DFT results

With DFT-r2SCAN, we obtain for HfWCSi (R3m) (lattice parameters set to WTiCSi values) a DOS near EF (about ±0.2 eV) of 0.477 states/eV per atom and a mean magnitude of the group velocity on the Fermi surface of 4.247 10⁵ m/s.

With DFT-PBEsol, we obtain for Mn3MgLi2O8 (R-3m) a cell parameter a of 5.705 Å, a c of 14.51 Å, a density of 4.033 g/cm³, an average nearest-neighbor distance ⟨dNN⟩ of 1.909 Å, a minimum first-shell distance around Mn of 1.889 Å and a first-shell Mn bond distance (max.) of 1.935 Å.

Calculations on PbHgS2 (P4/mmm) with PET-MAD-S 1.6 (machine-learned potential) yield a cell volume per atom of 24 Å^3/atom.

Calculations on potassium lutetium sulfide (KLuS2) (R-3m) ((10-10) in-plane biaxial strain of -3%) with DFT-r2SCAN yield a cell parameter a of 3.975 Å, a c of 21.25 Å, a density of 4.886 g/cm³, an average nearest-neighbor distance ⟨dNN⟩ of 2.775 Å, a minimum first-shell distance around K of 3.087 Å and a first-shell K bond distance (max.) of 3.102 Å. When unstrained KLuS2 (R-3m) is measured, a = 3.947 Å.

With DFT-PBEsol, we obtain for TiTaO4 (Cmmm) (lattice parameters set to TaNbO4 values) an average nearest-neighbor distance ⟨dNN⟩ of 2.022 Å and a mean Ti-site bond distance (CN = 6) of 2.029 Å.

Calculations on GaIn2P3 (Imm2) (+6.75% shear, axes [010] and [001]) with GW (G₀W₀@PBE) yield a calculated minimum direct band gap of 1.233 eV.

Calculations on tungsten(VI) oxide (WO3) (Pm-3m) ((001) in-plane biaxial strain of -0.5%) with DFT-PBEsol yield a cell volume per atom of 14 Å^3/atom. Experiment gives unstrained WO3 (P21/c) a volume of 13.24 Å³/atom (diffraction).

Calculations on TiHfSrBaO6 (F-43m) with DFT-PBE yield a bulk elastic modulus of 162 GPa.

Calculations on Cd4BeSe2Te3 (Cm) (+2% axial strain in the [001] direction) with DFT-r2SCAN yield a cell volume per atom of 30 Å^3/atom.

Calculations on NbTiO4 (Cmmm) (+2.25% shear, axes [001] and [010]) with DFT-PBEsol yield a DOS near EF (about ±0.2 eV) of 0.569 states/eV per atom, an energy relative to the unstrained structure of 1.717 meV per atom and a stress in shear of 2.223 GPa.

With HSEsol, we obtain for AlB5P6 (Pm) a calculated band gap of 1.1 eV.

Calculations on a freestanding sheet of RuIrCl6 (uniaxial Δa/a0 = +2% at fixed transverse dimensions, with a the shortest lattice vector) with PW91 yield a magnetic moment of 0.1 Bohr magnetons per atom.

With SevenNet-l3i5+D3(BJ) (machine-learned potential), we obtain for berndtite (tin disulfide) (P-3m1) (-1% axial strain in the [11-20] direction) an energy relative to the unstrained structure of 0.710 meV per atom and a σ_uniaxial (tensile > 0) of -1.024 GPa.

With DFT-HSE06, we obtain for a freestanding sheet of antimony oxybromide (SbOBr) a calculated band gap of 2.4 eV.

With DFT-PBEsol, we obtain for hexagonal LiO (P63/mmc) (+1.5% biaxial strain in the (0001) plane) (remark: without LO-TO splitting) a highest Γ-point phonon frequency of 827 cm⁻¹. Measurements on unstrained LiO (P63/mmc) find a highest zone-centre phonon of 788 cm⁻¹ (powder, Raman).

With DFT (LDA), we obtain for a freestanding sheet of gallium selenide (GaSe) (ε_biax = -2% in plane) a CBM depth below vacuum of 3.7 eV.

With DFT-PBE, we obtain for Nb8AsP7 (C2) ((001) in-plane biaxial strain of -0.75%) a cell volume per atom of 16 Å^3/atom.

Calculations on Ga4TeSeS2 (P3m1) with SevenNet-l3i5+D3(BJ) (machine-learned potential) yield a C44 of 4.54 GPa.

With DFT-r2SCAN, we obtain for SnPbSc2O6 (R3) (+6.75% shear, axes [1-100] and [11-20]) an average electron effective mass of 0.79 mₑ.

With PET-OMat-S (machine-learned potential), we obtain for In2Al2GaSb5 (C2) a G_Hill of 22.95 GPa and an E_VRH of 58.35 GPa.

With DFT-PBEsol, we obtain for RuHfSr2O6 (P4/mmm) (remark: doubtful) a magnetic moment of 0.0 Bohr magnetons per atom.

With GFN1-xTB (tight binding), we obtain for In2Ga5P7 (R3m) a cell volume per atom of 23 Å^3/atom.

Calculations on SnGeSeTe (Pm) (+5.4% shear, axes [100] and [010]) with rev-vdW-DF2 (remark: doubtful) yield an average electron effective mass of 0.17 mₑ.

With DFT-PBEsol, we obtain for Hf7CN6 (R-3m) ((0001) in-plane biaxial strain of +2%) a DOS near EF (about ±0.4 eV) of 0.286 states/eV per atom, an energy relative to the unstrained structure of 13.69 meV per atom and an average in-plane stress (tensile positive) of 9.582 GPa.

Calculations on xanthoconite (silver thioarsenite) with DFT-r2SCAN yield a cell parameter a of 12.00 Å, a lattice constant b of 6.367 Å, a c of 16.96 Å, a density of 5.401 g/cm³, an average nearest-neighbor distance ⟨dNN⟩ of 2.361 Å and an interaxial angle β in the conventional cell of 110.1 deg. In experiments on it, a = 12.02, b = 6.262, c = 17.08 Å (structure refinement, on the paper's own axes) and the density is 5.53 g/cm³ (xanthoconite, calculated from X-ray cell).

Calculations on Fe2Mn (P-3m1) with PET-OMat-S (machine-learned potential) yield a C44 of 51.27 GPa, a Poisson's ratio (Hill) of 0.174, a polycrystalline P-wave velocity of 4.102 km/s, a vt (polycrystal) of 2.577 km/s and an elastic-constant Debye temperature TD of 380.0 K.

Calculations on trigonal tellurium (+1.2% axial strain in the [0001] direction) with rev-vdW-DF2 (remark: without LO-TO splitting) yield a highest Γ-point phonon frequency of 120 cm⁻¹. Experiment gives unstrained Te (P3121) a highest zone-centre phonon of 141.2 cm⁻¹ (powder, Raman).

With SevenNet-l3i5+D3(BJ) (machine-learned potential), we obtain for Zr2SrBaO6 (P4/mmm) a cell volume per atom of 15 Å^3/atom.

With DFT (LDA), we obtain for K2Cs (P6_3/mmc) ((0001) in-plane biaxial strain of -2%) (remark: doubtful) an energy relative to the unstrained structure of 2.671 meV per atom.

With optB88-vdW, we obtain for niobium nitride (NbN) (F-43m) (lattice parameters set to HfN values) (remark: without LO-TO splitting) a highest Γ-point phonon frequency of 337 cm⁻¹.

With PET-OMAD-S (machine-learned potential), we obtain for GeSi5 (C2/m) (-2% axial strain in the [010] direction) an energy relative to the unstrained structure of 3.520 meV per atom and a σ_uniaxial (tensile > 0) of -2.749 GPa.

Calculations on Al8CrW (C2/m) with PET-OMat-S (machine-learned potential) yield a bulk elastic modulus of 112 GPa.